Formula & Space group & System & Method & Remark & Result & lab value \\
\hline
hexagonal Ba3SeTe2 & P-6m2 & - & PET-OMat-S (machine-learned potential) & - & K0 29 GPa & - \\
orthorhombic AuBi4PdSb4 & C222 & - & MACE-MPA-0 (machine-learned potential) & - & K0 57 GPa & - \\
monoclinic Al6N8SiZn & Pm & - & HSE06@PBE & - & theoretical smallest valence-to-conduction band gap at the same k-point 5.180 eV & - \\
As2P5Br3 & Cm & - & PBE+D3(BJ) & doubtful & density of electronic states g(E) within roughly 0.2 eV on either side of the Fermi level 0.278 states/eV per atom & - \\
Mg4CdO5 & I4/mmm & - & SevenNet-l3i5 (machine-learned potential) & - & K0 151 GPa & - \\
TaVN2 & Imm2 & - & BLYP & doubtful & density of electronic states g(E) within roughly 0.2 eV on either side of the Fermi level 0.103 states/eV per atom & - \\
hexagonal lithium iodide & - & -1.5% biaxial strain in the (0001) plane & HSE03 & - & theoretical smallest valence-to-conduction band gap at the same k-point 5.282 eV & LiI (P63mc): optical gap = 6.12 eV (film, exciton spectrum) \\
γ-CuBr & F-43m & - & DFT-LDA & - & mh* (harmonic average over directions) 0.315 mₑ & hole mass = 1.4 m_e \\